Compound; Symmetry; System; Theory; Remark; Result; experimental value
orthorhombic MgGeN2; Pna21; (100) surface, 11.1 Å film; HSE06@PBE; -; electron affinity 3.25 eV; -
Hf1 N2 W1; P-6; -; DFT-r2SCAN; -; electronic density of states near the Fermi level (within about 0.4 eV) 0.132 states/eV per atom; -
Mo1 P1 Ti1; Pmn21; -; AM05; -; electronic density of states near the Fermi level (within about 0.4 eV) 0.569 states/eV per atom; -
ordered Sn0.75Ge0.25Se2; P-3m1; Ga(Sn) defect (site 1 of 2), 1 out of 9; PET-OMat-S+D3(BJ) (machine-learned potential); -; energy of substitution 0.34 eV; -
Mg2SnZnO4; I4mm; (110) surface, 10.9 Å film; DFT-PBEsol; -; γ_surf 0.28 J m-2; -
ordered Hf0.5Zr0.5S2; -; Ta(Hf) defect in a sheet, doped with 25% tantalum; DFT-r2SCAN; -; "thickness between the outermost atoms 2.928 Å; average distance from the impurity site to the 6 nearest atoms 2.471 Å; change in the in-plane area per atom -2.122 %"; -
ordered Si0.5Ge0.5(010) surface; Pmm2; 13.9-Å-thick slab passivated with hydrogen; HSE06@PBE; -; calculated E_gap 1.56 eV; Si0.5Ge0.5 (alloy, amorphous): optical gap 1.45 eV (film, hydrogenated a-Si,Ge:H, about 50 at.% Ge, glow discharge, Tauc plot)
ordered Si0.5Ge0.25Sn0.25(11-20) surface; R3m; 4.1-Å-thick slab passivated with hydrogen; DFT-PBE; -; VBM depth below vacuum 5.01 eV; -
silicon carbide; P3m1; v(C)^{×} defect (site 2 of 3), 24-atom host supercell, C-rich regime; DFT-r2SCAN; -; energy of formation 3.34 eV; -
monoclinic calcium acetylide-II(010) surface; -; film thickness 6.1 Å; HSE06@PBE; -; calculated E_gap 3.22 eV; -
Cd1 Cu1 Mg4 O6; P2/m; v(O)^{×} defect (site 3 of 4), calculated in a cell of 24 atoms; DFT (LDA); -; "mean radial displacement of the defect's first coordination shell (positive outward) 0.117 Å; greatest distance moved by any host atom 0.177 Å"; -
ditantalum nitride(10-10) surface; P-3m1; film thickness 5.4 Å; DFT-r2SCAN; -; electronic density of states near the Fermi level (within about 0.2 eV) 0.911 states/eV per atom; -
Ge5 Si1; R3; Ge(i)^{×} defect, 24-atom host supercell, Si-rich regime; DFT-PBE; doubtful; energy of formation 2.77 eV; -
C1 K2 Sn2 Te1(11-20) surface; P3m1; film thickness 3.8 Å; DFT-PBEsol; -; electronic density of states near the Fermi level (within about 0.2 eV) 0.655 states/eV per atom; -
2H-MoS2; P63/mmc; P substituting for S, under +0.75% of biaxial strain in the (0001) plane, 1 in 16; optB88-vdW; doubtful: it includes the strain energy of another functional's geometry; energy of substitution 1.98 eV; -
Mn5 Ni4 Pt3; Pm; -; DFT-r2SCAN; not the ground state; "electronic density of states near the Fermi level (within about 0.4 eV) 0.661 states/eV per atom; near-EF spin polarization -28.57 %; largest local magnetic moment (spin contribution) 3.769 Bohr magnetons"; -
Cd1 Pb1 S1 Se1(11-20) surface; R3m; film thickness 4.2 Å; DFT-r2SCAN; doubtful: it includes the strain energy of another functional's geometry; γ_surf 0.30 J m-2; -
galena (lead(II) sulfide); -; -; DFT-PBE; doubtful: it includes the strain energy of another functional's geometry; formation energy from the elements -0.55 eV atom⁻¹; formation enthalpy -23.5 kcal/mol (298 K)
W3VS4Se4; P-6m2; -; DFT (LDA); -; "electronic density of states near the Fermi level (within about 0.4 eV) 0.242 states/eV per atom; largest local magnetic moment (spin contribution) 0.000 Bohr magnetons; near-EF spin polarization -4.49 %"; -
spinel CoCr2O4; Fd-3m; -; DFT-PBE; not the ground state; atomic volume 10.6 Å³/atom; volume 10.34 Å³/atom (diffraction)
S5 Te1 W3; -; v(W)^{×} defect (next to 5 S and 1 Te) in a sheet, calculated in a cell of 27 atoms; DFT-PBEsol; doubtful; VBM depth below vacuum 4.91 eV; -
O2 Pb1 Sn1; P4mm; 2D sheet, N = 3 layers; HSE06@PBE; doubtful; VBM depth below vacuum 6.00 eV; -
yttrium tantalate; P2/c; -; DFT (LDA); -; atomic volume 11.7 Å³/atom; volume 12.22 Å³/atom (diffraction)
ordered Hg0.25Mg0.75S0.75Se0.25(11-20) surface; P3m1; film thickness 6.2 Å; PET-OMAD-S (machine-learned potential); -; γ_surf 0.48 J m-2; -